| crystal | symmetry | case | theory | remark | result | experiment |
|---|---|---|---|---|---|---|
| AgCuPtZn | Pmm2, #25 | (110) face, 8.9 Å thick film | optB88-vdW | doubtful: the k-mesh, or the interpolation on it, may be too coarse | WF 5.1 eV | - |
| orthorhombic germanium monosulfide | - | atomically thin sheet, 1 layer thick | LDA | - | theoretical band gap 1.5 eV | GeS (Pnma): band gap 1.6 eV (nanostructure, 60 layers, absorption edge) |
| NbMoIr2Si2 | Pmc21 | - | PBE | - | density of states N(E) averaged over approximately EF ± 0.4 eV 0.531 states/eV per atom; spin polarisation in the vicinity of the Fermi level 3.59 %; largest atomic spin magnetic moment 0.398 μ_B | - |
| β-HgS | F-43m | (110) surface, 8.3 Å film | PW91 | - | electron affinity 4.6 eV | - |
| Al5Co2Cu2Pt | P4mm, #99 | neutral Al vacancy defect (site 1 of 5), cell size N_atoms = 40 | PBEsol | doubtful | net μ_spin per cell 0.000 μ_B; largest atomic spin magnetic moment 0.000 μ_B; spin polarisation in the vicinity of the Fermi level 1.43 % | - |
| Pb5Se3Te2 | C2/m | (100) surface, 19.1 Å film | PBEsol | - | VBM depth below vacuum 4.7 eV | - |
| HfSe4Ta | P2/m, #10 | atomically thin sheet, 1 layer thick | PBE+D3(BJ) | - | enthalpy of formation -0.9 eV/atom | - |
| GeSiCSn | R3m | (11-20) surface, 3.8 Å film | PBE | - | theoretical smallest direct gap 0.937 eV | - |
| CoFePd | I4mm, #107 | (100) face, 7.2 Å thick film | PBEsol | - | total magnetic moment per atom 1.7 μB per atom | - |
| Ba2ZrTiO6 | Fm-3m | neutral Ti vacancy, 40-atom cell | mBJ | doubtful: the moment doesn't fit the electron count, so bands are partly filled on this k-mesh | net μ_spin per cell 3.332 μ_B; largest atomic spin magnetic moment 0.508 μ_B | - |
| high-temperature tetragonal niobium oxyphosphate | - | (100) face, 9.7 Å thick film | PBEsol | - | theoretical band gap 2.3 eV | - |
| yttrium hexaboride | Pm-3m, #221 | neutral B vacancy defect, supercell size: 28 atoms, chemical potential limit: Y-rich | PBEsol | doubtful: it includes the strain energy of another functional's geometry | E_form 2.4 eV | - |
| Al3Ga2Sb5 | Cm, #8 | (010) face, 8.8 Å thick film | PBE+D3(BJ) | - | electron affinity 4.0 eV | - |
| δ-TiH2 | Fm-3m | (111) surface, 5.1 Å film | optB88-vdW | - | density of states N(E) averaged over approximately EF ± 0.2 eV 0.674 states/eV per atom | - |
| Mn3O8Zn2 | P63mc, #186 | Cu dopant on a Zn site (6-fold site), on 1 of 4 sublattice sites | PBEsol | - | net μ_spin per cell 17 μ_B; largest atomic spin magnetic moment 2.388 μ_B | - |
| Ag5BrCl3I | Imm2, #44 | - | PBEsol | doubtful: the cell and its end members may not have kept one structure | Ag5Cl3I2–Ag5Cl3Br2 mixing energy (Immm endmembers as reference) 0.151 meV/atom | - |